First-principles data

K<sub>2</sub>BiNbO<sub>6</sub> (space group Fm-3m) (keeping the K<sub>2</sub>TaNbO<sub>6</sub> lattice) was studied in DFT (PBE) (remark: doubtful), where its static ε<sub>r</sub> equals 27.0.
BaSrTi<sub>2</sub>O<sub>6</sub> (space group Cm) was studied in DFT (PBEsol) (remark: doubtful), where its static ε<sub>r</sub> equals 125.4. In the lab, Ba0.5Sr0.5TiO3 (alloy, Pm-3m) shows a static permittivity of 1164 (dielectric measurement at 1 kHz).
Hf<sub>3</sub>ZrO<sub>8</sub> (space group P-42m) (under biaxial strain of -1% in the (001) plane) was studied in DFT (PBEsol), where its static ε<sub>r</sub> equals 45.2.
GaAl<sub>7</sub>P<sub>8</sub> (space group Pm) (+1% axial strain in the [010] direction) was studied in DFT (r2SCAN), where its static ε<sub>r</sub> equals 9.8.
Within DFT (PBE), Mg<sub>2</sub>SSe (space group P-4m2) (under biaxial strain of +2.4% in the (001) plane) is found to have a static ε<sub>r</sub> of 7.2.
rock-salt NaF (space group Fm-3m) was studied in DFT (PBE), where its static ε<sub>r</sub> equals 5.2. In the lab, it shows a static permittivity of 4.73 (4.2 K).
SrTiO<sub>3</sub> (space group Amm2) (-0.8% axial strain in the [100] direction) was studied in DFT (PBEsol), where its static ε<sub>r</sub> equals 173.2. In experiments on unstrained SrTiO3 (Pm-3m), the static permittivity is 310 (300 K, at 10-1000 GHz).
Within PBEsol+D3(BJ)-ATM, alpha-quartz SiO<sub>2</sub> (space group P3<sub>2</sub>21) (under biaxial strain of +1% in the (0001) plane) is found to have a static ε<sub>r</sub> of 4.7. As measured, unstrained SiO2 (quartz, P3121) has a static permittivity of 4.58 (single crystal, thickness direction of transducer element).
HfSiO<sub>4</sub> (space group Cmmm) was studied in DFT (PBEsol), where its static ε<sub>r</sub> equals 21.8. As measured, HfSiO4 (amorphous) has a static permittivity of 15.
Within DFT (PBEsol), AlN (+2.4% axial strain in the [11-20] direction) is found to have a static ε<sub>r</sub> of 8.8. In experiments on unstrained AlN (P63mc), the static permittivity is 8.8 (298 K).
AlGaAs<sub>2</sub> (space group P-4m2) (under biaxial strain of +0.8% in the (001) plane) was studied in DFT (PBEsol) (remark: doubtful), where its static ε<sub>r</sub> equals 13.9.
Within DFT (PBEsol), AgCl (space group P63mc) (remark: doubtful) is found to have a static ε<sub>r</sub> of 6.8. In experiments on AgCl (Fm-3m), the static permittivity is 11.1.